Calculations on cubic PbTiO3 with DFT-PBE (remark: without LO-TO splitting) yield a maximum zone-center phonon frequency (no LO-TO splitting) of 462 cm^-1. Experimentally, PbTiO3 (tetragonal, P4mm) has a highest zone-centre phonon of 794 cm⁻¹ (single crystal, A1(LO3) mode, Raman).

With rev-vdW-DF2, we obtain for C (R-3m) (remark: without LO-TO splitting) a maximum zone-center phonon frequency (no LO-TO splitting) of 1577 cm^-1. In experiments on C (diamond, Fd-3m), the highest zone-centre phonon is 1332 cm⁻¹ (single crystal, Raman).

With CHGNet 0.3.0+D3(BJ) (machine-learned potential), we obtain for Al4P2AsSb (Pmm2) (remark: without LO-TO splitting) a maximum zone-center phonon frequency (no LO-TO splitting) of 378 cm^-1.

With DFT-PBE, we obtain for CdHgS2 (R3m) (-0.5% uniaxial strain along [11-20]) (remark: without LO-TO splitting) a maximum zone-center phonon frequency (no LO-TO splitting) of 274 cm^-1.

Calculations on rutile NiF2 (P42/mnm) (+1% biaxial strain in the (001) plane) with CHGNet 0.3.0 (machine-learned potential) (remark: without LO-TO splitting) yield a maximum zone-center phonon frequency (no LO-TO splitting) of 418 cm^-1.

Calculations on Zr3NbO8 (Amm2) with SevenNet-l3i5 (machine-learned potential) (remark: without LO-TO splitting) yield a maximum zone-center phonon frequency (no LO-TO splitting) of 634 cm^-1.

Calculations on InGaPAs (P3m1) with MACE-MPA-0 (machine-learned potential) (remark: without LO-TO splitting) yield a maximum zone-center phonon frequency (no LO-TO splitting) of 299 cm^-1.

With bond-order (force field), we obtain for ZnTe (F-43m) (+1% biaxial strain in the (001) plane) (remark: without LO-TO splitting) a maximum zone-center phonon frequency (no LO-TO splitting) of 240 cm^-1. Experiment gives unstrained ZnTe (zinc blende, F-43m) a highest zone-centre phonon of 177 cm⁻¹ (single crystal, 300 K, off-resonance Raman).

Calculations on TlSe-type TlInS2 (+4.5% shear strain between [001] and [100]) with PET-OMAD-S (machine-learned potential) (remark: without LO-TO splitting) yield a maximum zone-center phonon frequency (no LO-TO splitting) of 329 cm^-1.

With DFT-r2SCAN, we obtain for a sheet of ZrS2 (+1.5% biaxial strain in its plane) (remark: without LO-TO splitting) a maximum zone-center phonon frequency (no LO-TO splitting) of 338 cm^-1.

Calculations on HfTiRuN3 (P3m1) with PET-OMAD-S (machine-learned potential) (remark: without LO-TO splitting) yield a maximum zone-center phonon frequency (no LO-TO splitting) of 567 cm^-1.

Calculations on ScInN2 (R-3m) with PET-OMat-S (machine-learned potential) (remark: without LO-TO splitting) yield a maximum zone-center phonon frequency (no LO-TO splitting) of 545 cm^-1.